DFT results

bcc Fe, ε_biax = +3% in the (110) plane, all other strains zero
functional: DFT (PBEsol)
orbital magnetic moment μL of the most magnetic species: 0.050 μ_B
strain energy: 26.65 meV/atom
mean biaxial stress (tension positive): 12.19 GPa

Cu2FeSiS4 [Pmn21], spins up-down-up-down
functional: PBEsol+U
highest spin magnetic moment among all atomic sites: 3.305 μ_B
energy relative to the FM-initialized state: -1.832 meV per Fe atom
expt.: Cu2FeSiS4 (Pmn21): ordered moment 2.9 μB (for Fe, give or take 0.1, at 2 K, by neutron diffraction, on a powder)